{"compound": "sillimanite (Al2SiO5)", "system": "under biaxial strain of -3% in the (100) plane", "method": "rigid-ion Morse (force field)", "volume [Å³/atom]": 10, "measured": "unstrained Al2SiO5 (Pnma): volume = 10.35 Å³/atom (diffraction)"}